{"compound": "Co6Pd", "space_group": "C2/m", "system": "(001) plane strained biaxially by -1.2%", "method": "GGA-PBEsol", "volume [Å^3/atom]": 10.9}
{"compound": "ordered GeS0.5Se0.5", "space_group": "Pmn21", "system": "biaxially strained by +1.6% in the (010) plane, cell otherwise fixed", "method": "PBE0@PBE", "theoretical min. direct gap [eV]": 2.359, "expt.": "unstrained GeS0.5Se0.5 (alloy, Pnma): smallest direct gap = 1.38 eV (polarised absorption and photoreflectance)"}
{"compound": "Ba2TiZrO6", "space_group": "P4/mmm", "method": "r2SCAN meta-GGA", "volume [Å^3/atom]": 13.8}
{"compound": "GeScSbS4", "space_group": "I-4m2", "method": "GGA-PBE", "mass per unit volume [g cm⁻³]": 3.930, "average distance from each atom to its closest neighbor [Å]": 2.622, "a-axis lattice constant [Å]": 5.382, "lattice parameter c [Å]": 10.72, "average of the 6 shortest interatomic distances from the Sc site [Å]": 2.649}
{"compound": "Sr2HfPbO6", "space_group": "Pmm2", "method": "GGA-PBE", "reciprocal of the direction-averaged inverse hole effective mass [m_e]": 1.397}
{"compound": "ordered Hf0.5Zr0.5O2", "space_group": "P-4m2", "system": "-1.6% [110] uniaxial strain", "method": "PET-OMat-S+D3(BJ) (machine-learned potential)", "energy difference ΔE with respect to the unstrained lattice [meV per atom]": 3.871, "tension-positive uniaxial stress [GPa]": -6.910}
{"compound": "In5AlP4As2", "space_group": "Cm", "system": "(001) plane strained biaxially by +1%", "method": "GGA-PBEsol", "electron effective mass [m_e]": 0.04}
{"compound": "Pt5PdGe2Si", "space_group": "Amm2", "system": "+1.5% [010] uniaxial strain", "method": "r2SCAN meta-GGA", "volume [Å^3/atom]": 15.1}
{"compound": "TiNbCo4Al2", "space_group": "P-4m2", "system": "(001) plane strained biaxially by -0.5%", "method": "GGA-PBE", "volume [Å^3/atom]": 12.8}
{"compound": "HfZrCN", "space_group": "P21/m", "method": "TPSS", "remark": "doubtful: it includes the strain energy of another functional's geometry", "energy relative to the P2/m ordering with 25% unlike pairs [meV per atom]": -0.626}
{"compound": "HfSSe", "space_group": "C2/m", "method": "r2SCAN+rVV10", "remark": "without LO-TO splitting", "ω_max(Γ) [cm⁻¹]": 315}
{"compound": "Y4ZnAs4O", "space_group": "P-43m", "method": "GGA-PBEsol", "volume [Å^3/atom]": 21.5}
{"compound": "cubic barium titanate", "space_group": "Pm-3m", "system": "starting from the Pm-3m structure", "method": "PBE0", "theoretical min. direct gap [eV]": 3.964, "expt.": "band gap = 3.41 eV (thermal gap from high-temperature equilibrium conductivity (above 600 C), conductivity minimum vs PO2)"}
{"compound": "ordered Sn0.0625Ge0.1875Si0.75", "space_group": "Cm", "system": "(100) plane strained biaxially by +0.8%", "method": "GGA-PBEsol", "a-axis lattice constant [Å]": 17.04, "unit-cell edge length b [Å]": 3.952, "lattice parameter c [Å]": 13.10, "mass per unit volume [g cm⁻³]": 3.253, "average distance from each atom to its closest neighbor [Å]": 2.379, "shortest Ge nearest-neighbour distance [Å]": 2.383}
{"compound": "Sc2O3", "space_group": "R3m", "method": "SevenNet-l3i5+D3(BJ) (machine-learned potential)", "volume [Å^3/atom]": 12.3, "expt.": "Sc2O3 (Ia-3): volume = 11.96 Å³/atom (diffraction)"}
{"compound": "InLi3S2", "space_group": "Cmme", "method": "GGA-PBEsol", "volume [Å^3/atom]": 25.2}